DFT results

- Sm₂Rh₆BC (space group Fm3̄m): PBEsol density of electronic states g(E) within roughly 0.4 eV on either side of the Fermi level 1.846 states/eV per atom, spin polarisation of the electronic states near the Fermi level 76.65 %, maximum spin magnetic moment on a single atom 5.182 μ_B, formation energy referenced to the Pm3̄m phases of SmRh₃C and SmRh₃B -9.703 meV per atom
- Mg₅ZnO₆ (space group R32), (0001)-plane biaxial strain: +1%: PET-OMat-S (machine-learned potential) κl,avg (300 K) 20.71 W/(m K), in-plane (⊥ c) lattice thermal conductivity at 300 K 15.05 W/(m K), phonon thermal conductivity along the c-axis at 300 K 32.05 W/(m K), isotropic average of the lattice thermal conductivity tensor at 300 K in the absence of isotopic disorder 21.27 W/(m K)
- MoRh (space group P2₁/m), lattice parameters set to TaRh values: SCAN+rVV10 density of electronic states g(E) within roughly 0.2 eV on either side of the Fermi level 0.871 states/eV per atom, Fermi velocity averaged over the Fermi surface 4.330 10⁵ m/s
- TiPdGe (space group P6̄2m), +1% [112̄0] uniaxial strain: PBEsol cell volume per atom 15.3 Å^3/atom [expt.: unstrained TiPdGe (P-62m): volume 15.52 Å³/atom (293 K, diffraction)]
- ScBiO3 (space group Cc): r2SCAN (remark: without LO-TO splitting) ω_max(Γ) 662 cm-1
- Ni2Ga2Si (space group P-3m1): r2SCAN cell volume per atom 13.0 Å^3/atom
- CdY₃C (space group Pm3̄m), lattice parameters set to MgY₃C values: r2SCAN Drude ħω_p (rms average over x, y and z) 2.134 eV, ρ × λ (directional average) 18.38 10⁻¹⁶ Ω m²
- KAlSbH (space group R3m): PBEsol (remark: without LO-TO splitting) ω_max(Γ) 1550 cm-1
- CaBr₂ (space group Fm3̄m): TM cell volume per atom 29.6 Å^3/atom [expt.: CaBr2 (Pnnm): volume 32.74 Å³/atom (diffraction)]
- Ir4Ga3Ge (space group P4/mmm): PBEsol wavenumber of the lowest-lying optical phonon at the Brillouin zone centre (negative if imaginary) 56.24 cm-1
- ScAgSn (space group F4̄3m): rev-vdW-DF2 cell volume per atom 22.6 Å^3/atom [expt.: ScAgSn (P-62m): volume 20.94 Å³/atom (293 K, diffraction)]
- HfV₂S₆ (space group P3̄1m): r2SCAN+D3(BJ) formation energy from the elements -1.30 eV atom⁻¹
- KCO2H (space group Cmcm): GW (G0W0 from r2SCAN) theoretical Eg 8.28 eV
- Zn₂ScGa₃O₈ (space group R3̄m): PBEsol (remark: without LO-TO splitting) ω_max(Γ) 666 cm-1
- AgZrZn₂ (space group Amm2), lattice parameters set to MgZrZn₂ values: HSE06 theoretical Eg 0.00 eV
- Sn₂HfGeP₄ (space group Cm): PBEsol directionally averaged hole effective mass (harmonic mean) 0.600 m_0
- KCO₃ (space group R3̄c): SevenNet-0 (machine-learned potential) formation energy from the elements -1.50 eV atom⁻¹
- Ca₃Ga₂As₄ (space group C2/c): SCAN (remark: doubtful: it includes the strain energy of another functional's geometry) formation energy from the elements -0.96 eV atom⁻¹
- Ta₂TiCo₉ (space group P3̄m1): PET-MAD-S 1.6 (machine-learned potential) wavenumber of the lowest-lying optical phonon at the Brillouin zone centre (negative if imaginary) 110.3 cm-1
- W4SiGe7 (space group Imm2): PET-OMAD-S (machine-learned potential) cell volume per atom 14.7 Å^3/atom
- Na₃Sc₂AlSb₃H₃ (space group R3): r2SCAN formation energy from the elements -0.45 eV atom⁻¹
- Li₂Ca₂BrCl₅ (space group P1): HSE06 cell volume per atom 24.6 Å^3/atom
- ZrW2AlC2 (space group P63/mmc): MS2 density of electronic states g(E) within roughly 0.4 eV on either side of the Fermi level 0.442 states/eV per atom
- PdPbF6 (space group R-3): r2SCAN (remark: without LO-TO splitting) ω_max(Γ) 560 cm-1
- SrRuIrSe₆ (space group P312): PBEsol cell volume per atom 22.6 Å^3/atom
- Mg4HfSiO8 (space group F-43m): PET-OMat-S (machine-learned potential) cell volume per atom 10.8 Å^3/atom
- Al6CuNi5 (space group Immm): SevenNet-0 (machine-learned potential) Hill-averaged shear modulus GH 46.75 GPa, Hill-averaged Young's modulus 124.5 GPa, max. Γ phonon freq. (computed cell) 359.9 cm-1, formation energy referenced to the P6/mmm phases of AlCu and AlNi -2.186 meV per atom, Poisson's ratio (Voigt–Reuss–Hill average) 0.332, polycrystalline P-wave velocity 6.080 km s⁻¹
- chalcopyrite CuAlSe2 (space group I-42d): PBEsol (remark: without LO-TO splitting) ω_max(Γ) 360 cm-1
- reidite (ZrSiO4) (space group I41/a), +2.4% biaxial strain in the (001) plane, other dimensions held: HSE06 theoretical Eg 5.75 eV [expt.: unstrained ZrSiO4 (phase not stated): band gap 6.5 eV]
- HgMg3Te4 (space group Amm2): HSE06 density 4.766 g/cm^3, average nearest-neighbour interatomic distance 2.803 Å, a 4.603 Å, cell parameter along the b axis 9.176 Å, c-axis lattice parameter 12.93 Å, average nearest-neighbor distance at the 4-coordinate Mg site 2.799 Å
- Ga₅AlP₄As₂ (space group P3m1): r2SCAN directionally averaged hole effective mass (harmonic mean) 0.229 m_0
- Pb5C4Ge (space group I-4m2), +0.5% biaxial strain in the (001) plane: HSE06 density of electronic states g(E) within roughly 0.2 eV on either side of the Fermi level 0.129 states/eV per atom, E_strain 0.427 meV per atom, average in-plane stress (tensile positive) 0.606 GPa